Formula & Symmetry & System & Method & Remark & Result & measured \\
\hline
Co6MoNb & P-6m2 & uniaxial strain ε = -3.6% along [11-20] & DFT (PBE) & - & net magnetic moment μ 0.2 μB per atom & - \\
Al9Co2Eu & P6/mmm & at a pressure of 15 GPa & DFT (PBEsol) & doubtful & DOS within ~0.4 eV of E_F 0.433 states/eV per atom; spin polarisation near the Fermi level 54.31 % & - \\
MoSnSe4 & P-3m1 & - & PBE+D3(BJ) & - & atomic volume 22 Å³ per atom & - \\
MgTiCo6C2 & P4/mmm & - & DFT (PBEsol) & doubtful & DOS within ~0.2 eV of E_F 0.457 states/eV per atom & - \\
GaInCu2Se4 & I-4 & - & SevenNet-l3i5 (machine-learned potential) & - & atomic volume 24 Å³ per atom & - \\
Pt2Co2GeSi3 & Pm & - & SevenNet-l3i5 (machine-learned potential) & - & arithmetic mean of the Voigt and Reuss shear moduli 46.71 GPa; VRH-averaged elastic modulus E 128.0 GPa & - \\
ScTaO4 (scandium tantalate) & I-4m2 & - & DFT (PBEsol) & - & atomic volume 13 Å³ per atom & - \\
LaYAl2O6 & R32 & +3.6% uniaxial strain along [11-20] & r2SCAN+D3(BJ) & without LO-TO splitting & highest phonon wavenumber at q = 0 (without LO–TO splitting) 759 cm^-1 & - \\
GaNaTe2 & I-42d & - & DFT (PBEsol) & - & CBM effective mass 0.19 m_0 & - \\
Cu2La & P6/mmm & - & DFT (PBE) & - & atomic volume 21 Å³ per atom & volume 20.76 Å³/atom (diffraction) \\
6H-zinc sulfide & - & initialized in form 2 of P63mc & DFT (r2SCAN) & - & crystallographic density D_x 4.136 g/cm^3; average nearest-neighbour interatomic distance 2.333 Å; a-axis length 3.809 Å; unit-cell edge length c 18.68 Å; min. NN distance for Zn 2.332 Å & density 4.099 g/cm³ (6H), a = 3.82, c = 18.72 Å (6H) \\
Hf3S4Se2 & - & isolated sheet, uniaxial strain ε_yy = -0.5%, y in-plane and ⊥ shortest lattice vector & DFT (PBE) & - & electron affinity χ 5.0 eV & - \\
Sn2SSe & R-3m & - & DFT (LDA) & - & atomic volume 24 Å³ per atom & - \\
GaIn2ScN4 & P3m1 & +1.2% biaxial strain parallel to (0001) & hybrid DFT (HSE06) & - & calculated minimum direct energy gap 1.785 eV & - \\
Co2NiCu & I4/mmm & - & PET-OMat-S (machine-learned potential) & - & lowest ω_opt(Γ) (< 0 if imaginary) 180.3 cm^-1 & - \\
Ge3Cl8 & P2_1/c & uniaxial strain ε = -1.6% along [010] & HSE06@PBE & - & calculated band-gap energy 2.5 eV & - \\
TaNb3S8 & P2/m & - & MACE-MPA-0 (machine-learned potential) & doubtful: it relaxed to a cell whose proportions differ from the given one's by over 8% & atomic volume 20 Å³ per atom & - \\
Ga6NbTa & P4/mmm & - & PET-OMat-S (machine-learned potential) & - & arithmetic mean of the Voigt and Reuss shear moduli 77.71 GPa; VRH-averaged elastic modulus E 193.2 GPa; C11 218.2 GPa; C12 112.8 GPa; C13 55.64 GPa; C33 246.5 GPa & - \\
Pd & Fm-3m & - & DFT (LDA) & - & DOS within ~0.2 eV of E_F 2.075 states/eV per atom; average v_F 3.080 10⁵ m/s & - \\
rhombohedral TaBiBa2O6 & - & -0.8% biaxial strain parallel to (0001) & SevenNet-0+D3(BJ) (machine-learned potential) & - & lowest ω_opt(Γ) (< 0 if imaginary) -34.46 cm^-1 & - \\
Fe5BSi2 & I4/mcm & - & DFT (PBE) & - & largest atomic spin magnetic moment 1.910 Bohr magnetons & - \\
Sr2NCl & R-3m & +1% biaxial strain in the (0001) plane & DFT (PBEsol) & - & atomic volume 23 Å³ per atom & unstrained Sr2NCl (R-3m): volume 22.81 Å³/atom (diffraction) \\
Sc3InN4 & Pmmm & +3% shear strain between [100] and [010] & PET-MAD-S 1.6+D3(BJ) (machine-learned potential) & - & total energy per atom referenced to zero strain 4.986 meV per atom; stress in shear 4.665 GPa & - \\
TiPbLi2O4 & I-4m2 & - & HSEsol & - & calculated minimum direct energy gap 2.019 eV & - \\
AlInPSb & Pmm2 & strained +1.5% in shear between [010] and [100] & GW (G0W0@PBE) & - & calculated band-gap energy 0.6 eV & - \\
LiNa7B4O10 & P1 & - & DFT (PBE) & - & atomic volume 12 Å³ per atom & - \\
SiGe & R3m & +2.4% biaxial strain in the (0001) plane & DFT (PBEsol) & - & atomic volume 22 Å³ per atom & - \\
MoWS4 & - & isolated sheet & HSEsol & doubtful: the step to a band edge, which was taken from another method's bands, may not hold here & calculated minimum direct energy gap 0.333 eV & - \\
TaZrCN & P4/mmm & uniaxial strain ε = +1.6% along [001] & DFT (r2SCAN) & - & a-axis length 3.180 Å; unit-cell edge length c 4.649 Å; crystallographic density D_x 10.53 g/cm^3; average nearest-neighbour interatomic distance 2.249 Å; min. C–1NN distance 2.249 Å; maximum distance from C to its first-shell neighbors 2.324 Å & - \\
Heusler Rh2MnGe & Fm-3m & - & PW91 & - & DOS within ~0.2 eV of E_F 0.527 states/eV per atom; average v_F 3.790 10⁵ m/s; spin polarisation near the Fermi level 11.07 %; largest atomic spin magnetic moment 3.590 Bohr magnetons & - \\
calcite-type GaBO3 & R-3c & +3% biaxial strain in the (10-10) plane & PET-MAD-S 1.6 (machine-learned potential) & - & atomic volume 9 Å³ per atom & unstrained GaBO3 (R-3c): volume 8.53 Å³/atom (100 K, diffraction) \\
CdPbS2 & P3m1 & - & DFT (PBE) & - & atomic volume 31 Å³ per atom & - \\